{"formula": "tetragonal GeHf2", "sg": "I4/mcm", "case": "(001) in-plane biaxial strain of -0.75%", "xc": "PBEsol", "volume [Å³/atom]": 18.6}
{"formula": "B4 OZn", "case": "(0001) in-plane biaxial strain of +0.8%", "lab value": "unstrained OZn (P63mc): volume 11.90 Å³/atom (293 K, diffraction)", "xc": "Tersoff (force field)", "volume [Å³/atom]": 11.9}